Computed values

| formula | space group | functional | result | measured |
|---|---|---|---|---|
| InNbF6 | R-3 | r²SCAN shifted to the HSE06 gap | static refractive index n(0) 1.66; high-frequency dielectric constant 2.77; refractive index n (λ = 589 nm) 1.71; birefringence Δn at long wavelengths 0.021; birefringence at a wavelength of 589 nm 0.024; ν_d 18 | - |
| MgTe | R-3m | HSE | calculated E_g 3.27 eV | MgTe (F-43m): band gap 3.5 eV (quoted in the Experimental column of Table 1) |
| Rb4Ce3PaS8 | R-3m | r²SCAN+rVV10 | 4p orbital population per Rb atom (occupied states) 6.0; DOS-weighted average of E − E_F over occupied Rb 4p states -12.73 eV; 5d orbital population per Ce atom (occupied states) 1.7; 4f orbital population per Ce atom (occupied states) 1.2; DOS-weighted average of E − E_F over occupied Ce 4f states -0.99 eV; 6d orbital population per Pa atom (occupied states) 2.3 | - |
| Rb2SrI3Br | Immm | r²SCAN+rVV10 | zz component of the Rb electric-field-gradient tensor in its principal axis system -1.86 ×10²¹ V/m²; asymmetry parameter of the electric field gradient at Rb 0.26; magnitude of C_Q(Rb) 5.99 MHz; highest ν_NQR(Rb) 3.03 MHz; zz component of the Sr electric-field-gradient tensor in its principal axis system -2.13 ×10²¹ V/m²; asymmetry parameter of the electric field gradient at Sr 0.75 | - |
| Cs2MnSe2 | Ibam | r²SCAN+SOC | magnetic anisotropy constant K 0.0095 MJ/m³; magnetocrystalline anisotropy energy 0.011 meV per magnetic atom | - |
| CrMn2CuN | P-4m2 | r²SCAN | elastic stiffness C11 253 GPa; elastic stiffness C12 65.3 GPa; elastic stiffness C13 59.9 GPa; elastic stiffness C33 292 GPa; elastic stiffness C44 71.8 GPa; elastic stiffness C66 72.0 GPa | - |
| RbGd2F7 | Cmmm | r²SCAN | energy above hull (E_hull) 47 meV atom⁻¹; cohesive energy (E_coh) 5.59 eV/atom; density ρ 4.88 g cm⁻³ | - |
| Zr2IBr5 | Amm2 | r²SCAN+rVV10 | ΔE_f -1.50 eV/atom | - |
| Cs4NaNp3O12 | I4/mmm | r²SCAN+U | average net Bader charge per Cs atom 0.85 e; average net Bader charge per Na atom 0.91 e; average net Bader charge per Np atom 2.85 e; average net Bader charge per O atom -1.07 e | - |
| Ru2GaAl | P4/mmm | r²SCAN | Ru 4d partial density of states at the Fermi level per eV per Ru atom 1.47; Ga 4s partial density of states at the Fermi level per eV per Ga atom 0.007; Ga 4p partial density of states at the Fermi level per eV per Ga atom 0.14; Al 3p partial density of states at the Fermi level per eV per Al atom 0.15 | - |
| Mg8Au2Ga | C2/m | r²SCAN | reflectance at a wavelength of 450 nm 74 %; reflectance at a wavelength of 550 nm 76 %; reflectance at a wavelength of 633 nm 78 %; reflectance at a wavelength of 650 nm 78 % | - |
| Sc2MgCo9 | R-3m | r²SCAN | magnitude of C_Q(Mg) 5.68 MHz; highest ν_NQR(Mg) 1.70 MHz | - |
| K2MgZr2Se6 | C2/m | r²SCAN+rVV10 | calculated E_g 1.42 eV | - |
| Sr3V2O8 | R-3m | r²SCAN | splitting of the top two valence bands 0.00 eV | - |
| Sc4AlSnN | Cmcm | r²SCAN | Sc 3d partial density of states at the Fermi level per eV per Sc atom 0.12; Al 3p partial density of states at the Fermi level per eV per Al atom 0.043; Sn 5s partial density of states at the Fermi level per eV per Sn atom 0.001; Sn 5p partial density of states at the Fermi level per eV per Sn atom 0.013; N 2p partial density of states at the Fermi level per eV per N atom 0.002 | - |
| ZnTaO3F | P-1 | r²SCAN shifted to the HSE06 gap | static refractive index n(0) 1.87; high-frequency dielectric constant 3.50; refractive index n (λ = 589 nm) 1.90; birefringence Δn at long wavelengths 0.152; birefringence at a wavelength of 589 nm 0.161; ν_d 42 | - |
| Fe3Pu(BO3)4 | C2 | r²SCAN+U | volume 10.2 Å3/atom | - |
| Sr2Au3Zn4Sn | P-4m2 | r²SCAN | 5d orbital population per Au atom (occupied states) 9.8; DOS-weighted average of E − E_F over occupied Au 5d states -4.88 eV; 3d orbital population per Zn atom (occupied states) 10; DOS-weighted average of E − E_F over occupied Zn 3d states -7.57 eV; 5s orbital population per Sn atom (occupied states) 1.7; DOS-weighted average of E − E_F over occupied Sn 5s states -7.47 eV | - |
| Tl2AgZnBr5 | Cmc21 | r²SCAN+rVV10 | 6s orbital population per Tl atom (occupied states) 1.9; Tl 6s-band center vs. VBM (occupied states) -3.89 eV; 6p orbital population per Tl atom (occupied states) 0.9; 4d orbital population per Ag atom (occupied states) 9.9; Ag 4d-band center vs. VBM (occupied states) -2.26 eV; 3d orbital population per Zn atom (occupied states) 10 | - |
| CuIn3P2S2 | P-4m2 | r²SCAN | elastic stiffness C11 123 GPa; elastic stiffness C12 33.6 GPa; elastic stiffness C13 57.1 GPa; elastic stiffness C33 90.9 GPa; elastic stiffness C44 39.6 GPa; elastic stiffness C66 18.6 GPa | - |
| NiC2N4H2 | Pnnm | r²SCAN | magnetization M 0.22 Bohr magnetons per atom | - |
| KBi2Cl7 | P-1 | r²SCAN+rVV10 | 3p orbital population per K atom (occupied states) 6.0; K 3p-band center vs. VBM (occupied states) -11.41 eV; 6s orbital population per Bi atom (occupied states) 2.0; Bi 6s-band center vs. VBM (occupied states) -8.68 eV; 6p orbital population per Bi atom (occupied states) 1.8; 3p orbital population per Cl atom (occupied states) 5.5 | - |
| MgIn5Se8 | F-43m | r²SCAN+rVV10 | interband part of Im ε(ω) at a photon energy of 3 eV 3.1; interband part of Im ε(ω) at a photon energy of 5 eV 10 | - |
| Ba3RhZn3 | C2/m | r²SCAN | ⟨V_Bader⟩(Ba) 32.1 Å³; ⟨V_Bader⟩(Rh) 27.5 Å³; ⟨V_Bader⟩(Zn) 29.5 Å³ | - |
| Y2ScHf3N6 | C2/m | r²SCAN | K_0 228 GPa | - |
| Ca3Pt7Si4 | C2/m | r²SCAN | Ca 3d partial density of states at the Fermi level per eV per Ca atom 0.24; Pt 5d partial density of states at the Fermi level per eV per Pt atom 0.25; Si 3p partial density of states at the Fermi level per eV per Si atom 0.42 | - |
| ZrIrAs | Imm2 | r²SCAN | zz component of the As electric-field-gradient tensor in its principal axis system 2.41 ×10²¹ V/m²; asymmetry parameter of the electric field gradient at As 0.46; magnitude of C_Q(As) 18.1 MHz; highest ν_NQR(As) 9.39 MHz | - |
| C16H15FO4 | P-1 | r²SCAN+SOC | valence-band spin splitting Δ_v 0.00 meV; coefficient α of the SOC-induced valence-band spin splitting 0.00 eV Å; CB spin splitting 0.00 meV; coefficient α of the linear-in-k spin splitting in the conduction band 0.00 eV Å | - |
| C54 TiGe2 | - | r²SCAN | elastic stiffness C44 66.5 GPa; elastic stiffness C55 90.9 GPa; elastic stiffness C66 90.7 GPa | - |
| La5Cu4As4O4Cl2 | I4/mmm | r²SCAN | density of electronic states at ε_F 0.15 per eV per atom | - |
| CoTi2S4 | Fd-3m | r²SCAN | ħω_p 1.35 eV; rms band velocity at the Fermi level 1.64 ×10⁵ m/s; ρ_0λ product 50.9 ×10⁻¹⁶ Ω m²; degree of spin polarization of the current -98 % | - |
| CaScOsO6 | P-31c | HSE | calculated smallest valence-to-conduction band separation at the same k-point 0.98 eV | - |